First-principles data

We ran r2SCAN on Cs4Sn3Br12 (space group R-3m) and found that its electronic part of the relative permittivity at the r²SCAN level is 7.71.

We ran HSE06 on rocksalt TaN and found that its average volume per atom is 10.5 Å³ per atom. As measured, TaN (P6/mmm) has a volume of 11.28 Å³/atom (diffraction).